First-principles data

ordered TaAs₀.₅P₀.₅ (Imm2) | DFT (PBE) | atomic volume: 16.8 Å^3/atom
spinel Y₂CdS₄ | r²SCAN+D3(BJ) | CBM effective mass: 0.26 m_0
Al2NP (R-3m) | TPSS | electronic density of states near the Fermi level (within about 0.2 eV): 0.200 states/eV per atom | Fermi-surface average of v_F: 8.021 10⁵ m/s
TiWN (P4/nmm) | PET-OMAD-S (machine-learned potential) | arithmetic mean of the Voigt and Reuss shear moduli: 98.35 GPa | E_Hill: 256.1 GPa | elastic constant C11: 403.4 GPa | elastic constant C12: 275.4 GPa | elastic constant C13: 130.9 GPa | elastic constant C33: 227.0 GPa
CoPt (Pm3̄m) | DFT (PBEsol) | electronic density of states near the Fermi level (within about 0.2 eV): 1.711 states/eV per atom | highest spin moment of any atom: 1.886 μ_B [experimental value: CoPt (CuAuI type, P4/mmm): ordered moment = 1.6 μB (for Co, ordered)]
ordered Ta₀.₅Nb₀.₅N (P6̄m2), -1% axial strain in the [0001] direction | DFT (PBE) (remark: doubtful) | electronic density of states near the Fermi level (within about 0.2 eV): 0.072 states/eV per atom
rocksalt SnTe | SCAN | atomic volume: 31.9 Å^3/atom [experimental value: volume = 31.11 Å³/atom (diffraction)]
Sn₂GeSe₆ (P3̄1m), +2.4% isotropic strain within the (0001) plane | DFT (LDA) | lowest optical phonon frequency at Γ (imaginary shown as negative): 52.41 cm⁻¹
Pb₄GeSeTe₄ (R3m), +1.6% equibiaxial strain in (0001), other strain components zero | GFN1-xTB (tight binding) | ΔE vs. the undeformed cell: 7.429 meV atom⁻¹ | average in-plane stress (σ_xx + σ_yy)/2 (tensile > 0): 2.452 GPa
Ti6CN5 (P2/m), -3% uniaxial strain along [010] | LAK | electronic density of states near the Fermi level (within about 0.4 eV): 0.368 states/eV per atom
SbVSe₄ (P6̄m2) | PBE+D3(BJ) | electronic density of states near the Fermi level (within about 0.2 eV): 0.413 states/eV per atom | DOS spin polarization near E_F: -21.19 % | highest spin moment of any atom: 0.943 μ_B
BiSbSe3 (Pmc21) | DFT (PBE) | atomic volume: 30.2 Å^3/atom
ordered CeCd₀.₅Hg₀.₅O₃ (R32), +1.2% isotropic strain within the (112̄0) plane | DFT (PBEsol) (remark: doubtful) | directional harmonic mean hole mass ⟨1/m_h*⟩⁻¹: 2.651 m_0
Rb₂AgInF₆ (Fm3̄m) | hybrid DFT (HSE06) | calculated bandgap: 3.64 eV
ZrMoSTe₃ (P3m1) | DFT (PBE) (remark: doubtful) | electronic density of states near the Fermi level (within about 0.2 eV): 0.325 states/eV per atom
HfSnO₄ (Cmmm) | CHGNet 0.3.0 (machine-learned potential) | atomic volume: 12.7 Å^3/atom
Pb6SnSe7 (I4/mmm) | GFN1-xTB (tight binding) (remark: without LO-TO splitting) | highest phonon wavenumber at q = 0 (without LO–TO splitting): 189 cm⁻¹
NaWOH₃ (P1̄) | DFT (PBEsol) | electronic density of states near the Fermi level (within about 0.4 eV): 0.264 states/eV per atom
MnFePdNi₅ (P4/mmm), +1.6% isotropic strain within the (100) plane | MACE-MPA-0 (machine-learned potential) | ΔE vs. the undeformed cell: 4.642 meV atom⁻¹ | average in-plane stress (σ_xx + σ_yy)/2 (tensile > 0): 3.748 GPa
ordered WGe₀.₅Si₁.₅ (I4₁md), +2% axial strain in the [001] direction | DFT (PBEsol) | electronic density of states near the Fermi level (within about 0.4 eV): 0.178 states/eV per atom
Al₃P₂As (P3m1), -0.5% axial strain in the [0001] direction | GFN1-xTB (tight binding) | ΔE vs. the undeformed cell: 0.192 meV atom⁻¹ | stress along the uniaxial loading direction (positive for tension): -0.575 GPa
Sn2GeSi (P-4m2), -1% biaxial strain in the (001) plane | PBE+D3 | lowest optical phonon frequency at Γ (imaginary shown as negative): 55.21 cm⁻¹
AsTe (Fm3̄m) | DFT (PBEsol) (remark: doubtful) | electronic density of states near the Fermi level (within about 0.2 eV): 0.576 states/eV per atom | Fermi-surface average of v_F: 14.31 10⁵ m/s
W3MoO12 (Pmm2), +1.5% uniaxial strain along [010] | DFT (PBEsol) | longest O–X distance (X = first-shell neighbor): 1.901 angstrom | ⟨ε_⊥⟩: -0.548 %